First-principles data

At the PBEsol+U level, Cd2Ga2O5 (space group R3m, #160) shows an atomic volume of 12.5 Å3/atom.
According to SG4, Ti4ZnC2S (space group P-6m2) (on the lattice of V4ZnC2S) has a near-Fermi-level density of states (DOS, window half-width ≈ 0.2 eV) of 0.523 states/eV per atom.
At the GGA-PBEsol level, TaAuAg (space group P4/nmm, #129) shows a lowest optical phonon frequency at Γ (imaginary shown as negative) of 44.81 cm⁻¹, a phonon-induced electrical resistivity parallel to the basal plane at 300 K of 8.010 μΩ cm, a c-axis resistivity due to electron-phonon scattering at 300 K of 21.51 μΩ cm, an electron-phonon coupling parameter of 0.290 and an electron mean free path (EMFP) at 300 K of 15.08 nm.
At the r2SCAN+rVV10 level, HfTaSe2Te2 (space group P-3m1, #164) (remark: without LO-TO splitting) shows a highest Γ-point phonon frequency of 232 cm⁻¹.
At the HSE level, ScMo5 (space group P4/mmm, #123) shows a heat of formation of 0.09 eV/atom.
At the GGA-PBEsol level, Cd3Se2Te (space group P3m1, #156) (remark: without LO-TO splitting) shows a highest Γ-point phonon frequency of 189 cm⁻¹.
At the PET-OMAD-S (machine-learned potential) level, In8P5Sb3 (space group Pm, #6) shows a Voigt–Reuss–Hill shear modulus of 22.94 GPa, a modulus of elasticity (Hill average) of 60.17 GPa, a Poisson's ratio (Hill) of 0.312, an empirical-model Hv of 3.463 GPa, a longitudinal wave velocity of the polycrystalline aggregate of 3.999 km s⁻¹ and a transverse wave speed cT in a polycrystalline solid of 2.092 km s⁻¹.
According to SevenNet-0 (machine-learned potential), Pt2Zn2Ga (space group P-3m1, #164) has a lowest optical phonon frequency at Γ (imaginary shown as negative) of 71.58 cm⁻¹.
At the BEEF-vdW level, Ti2AlN (space group R-3m, #166) shows a (ρλ)_ab of 15.94 10⁻¹⁶ Ω m² and a ρ0λ along c of 15.46 10⁻¹⁶ Ω m².
At the r²SCAN level, Mn2SnSe4 (space group P2/m, #10) shows an atomic volume of 23.1 Å3/atom.
At the HSE level, Zn3In2Se6 (space group R3, #146) shows a calculated band gap Eg of 1.85 eV.
At the LDA level, Al2Zr2Zn (space group I4/mmm, #139) shows a calculated band gap Eg of 0.00 eV.
As measured, unstrained MgSiAs2 (I-42d) has a band gap of 1.83 eV. According to LDA, chalcopyrite MgSiAs2 (space group I-42d, #122) (biaxially strained by +3% in the (001) plane, cell otherwise fixed) has a calculated band gap Eg of 1.06 eV.
At the rMS-RPBEl level, Cs2Ag2ZnHgSe4 (space group C222) shows a CBM effective mass of 0.19 m0.
According to PET-OMAD-S (machine-learned potential), In5GaS8 (space group I-4, #82) (+2% [110] uniaxial strain) has a lowest optical phonon frequency at Γ (imaginary shown as negative) of 28.98 cm⁻¹.
According to PET-OMat-S (machine-learned potential), Li4NCl (space group R-3m, #166) (biaxially strained by -1% in the (0001) plane) has an atomic volume of 12.5 Å3/atom.
At the r2SCAN-L level, Zr2NbPd (space group P4/mmm, #123) shows a near-Fermi-level density of states (DOS, window half-width ≈ 0.2 eV) of 0.854 states/eV per atom and an average band velocity magnitude at EF of 3.819 10⁵ m/s.
According to HSE, NbVW2 (space group F-43m, #216) has a lowest optical phonon frequency at Γ (imaginary shown as negative) of 181.8 cm⁻¹.
Measurements on unstrained Si (diamond cubic, Fd-3m) find a highest zone-centre phonon of 520.4 cm⁻¹ (Raman spectroscopy). According to SG4, Si (space group Ia-3) (-1.5% uniaxial strain along [001]) (remark: doubtful: differences from other cells or methods may come from unequal k-meshes, smearings or other settings; without LO-TO splitting) has a highest Γ-point phonon frequency of 484 cm⁻¹.
According to r2SCAN0, Ga4As3Bi (space group P-43m, #215) has an atomic volume of 24.3 Å3/atom.
According to GGA-PBEsol, Zr2RuN3 (space group P-3m1, #164) has an atomic volume of 10.9 Å3/atom.
According to LDA, Al5AsSb4 (space group R3m, #160) (+2% [1-100] uniaxial strain) has an atomic volume of 27.8 Å3/atom.
According to HSE, Ga2Se2Te (space group I4_1md, #109) (biaxially strained by -4.5% in the (110) plane, cell otherwise fixed) has a calculated minimum direct band gap of 2.425 eV, a strain energy of 22.39 meV/atom and an average of the two in-plane principal stresses (tension taken as positive) of -2.993 GPa.
At the PET-OMat-S (machine-learned potential) level, CaMgLi (space group I4mm, #107) (remark: without LO-TO splitting) shows a highest Γ-point phonon frequency of 276 cm⁻¹.